{"formula": "Li2PdPt", "sg": "Pnma", "xc": "r2SCAN+rVV10", "density ρ [g cm⁻³]": 9.73, "formation energy with respect to competing phases [meV atom⁻¹]": 0, "Fermi-level density of states [per eV per atom]": 0.30}
{"formula": "AlSBr", "sg": "Pnma", "xc": "r2SCAN+rVV10", "density ρ [g cm⁻³]": 3.03, "formation energy with respect to competing phases [meV atom⁻¹]": -8, "cohesive energy [eV per atom]": 4.03}
{"formula": "ordered SnSe0.5S1.5", "sg": "R-3m", "case": "temperature: 300", "xc": "r2SCAN+rVV10", "isotopically pure average lattice thermal conductivity at 300 K (r2SCAN, BTE) [W/m·K]": 8.11, "r2SCAN BTE 4ph share of heat-carrying phonon scattering at T = 300 K [%]": 5, "r2SCAN BTE mean free path Λ50 at 50% thermal conductivity accumulation at 300 K [nm]": 45.8}
{"formula": "KTlPb", "sg": "Imma", "xc": "r2SCAN+rVV10", "theoretical bandgap [eV]": 0.00}
{"formula": "Li2HfWO6", "sg": "R3", "xc": "DFT (r2SCAN)", "ε_inf": 4.72, "frequency of the lowest-lying optic mode at the zone centre [cm⁻¹]": 146, "top of the phonon spectrum at Γ with the LO–TO correction applied [cm⁻¹]": 907, "average frequency of the IR-active modes [cm⁻¹]": 186}
{"formula": "SnBrF", "sg": "Aem2", "xc": "HSE06 with spin-orbit coupling", "bandgap calculated using HSE06 with SOC [eV]": 3.44, "HSE06 spin splitting at the valence band maximum [meV]": 82, "CBM spin splitting (HSE06) [meV]": 4, "αR (CBM, HSE06) [eV Å]": 0.18, "single-axis share of the spin texture at the conduction band minimum in HSE06 [%]": 95, "overall single-axis fraction of the CBM spin texture (HSE06) [%]": 95}
{"formula": "CaZn(SCN)4", "sg": "C2", "xc": "DFT (r2SCAN)", "enthalpy of formation [eV per atom]": -0.20}
{"formula": "AlPS4", "sg": "P-42c", "xc": "G0W0 from r2SCAN", "minimum over k of Ec(k) − Ev(k) in r2SCAN-based G0W0 [eV]": 5.16, "direct QP gap minus fundamental QP gap (G_0W_0 from r2SCAN) [eV]": 0.13}
{"formula": "CsMoAsO6", "sg": "Ima2", "xc": "r2SCAN with independent particles and HSE06's gap, where absorption reaches 1 per μm", "E(α = 1 μm⁻¹) [eV]": 3.53}
{"formula": "Cs2Se3S2", "sg": "Cm", "xc": "r2SCAN+rVV10", "density ρ [g cm⁻³]": 4.21, "formation energy with respect to competing phases [meV atom⁻¹]": 34, "cohesive energy [eV per atom]": 2.99}
{"formula": "half-Heusler MgPtSn", "xc": "DFT-LDA", "average volume per atom [A^3/atom]": 20.1}
{"formula": "BiCuSeCl2", "sg": "Cmcm", "xc": "r2SCAN+D4", "theoretical bandgap [eV]": 0.87, "expt.": "BiCuSeCl2 (Pnma): band gap 1.33 eV (powder, 300 K, diffuse reflectance)"}
{"formula": "K3Cu3As2", "sg": "R-3m", "xc": "DFT (r2SCAN)", "enthalpy of formation [eV per atom]": -0.39}
{"formula": "VAlB4", "sg": "P6/mmm", "xc": "DFT (r2SCAN)", "average volume per atom [A^3/atom]": 8.2}
{"formula": "Lu3ScPd4", "sg": "Im-3m", "xc": "DFT (PBEsol)", "magnetization M [μB/atom]": 0.00}
{"formula": "CaAlAcO4", "sg": "I4mm", "xc": "hybrid DFT (HSE06)", "theoretical bandgap [eV]": 4.48}